Calculated properties

## monoclinic Cu2GeS3 (space group Cc), +0.8% uniaxial strain along [001]
r²SCAN+D3(BJ) results
calculated band gap: 0.48 eV
experimental value: unstrained Cu2GeS3 (Cc): band gap = 1.65 eV (powder, 295 K, quantum-efficiency edge)

## Sn6AsP5 (space group Cm)
r²SCAN+rVV10 results
formation energy: 0.00 eV/atom

## La3LuO6 (space group P3m1), at 5 GPa
HSE06 results
calculated band gap: 5.42 eV

## CaSc2ZrO6 (space group R3, rhombohedral), under 2.5 GPa
PET-MAD-S 1.6 (machine-learned potential) results
atomic volume: 12.3 A^3/atom